Calculated properties

RbAu(SO4)2 (space group P-1, #2) | r²SCAN | volume 15 Å³ per atom; vs measured: volume = 14.54 Å³/atom (diffraction)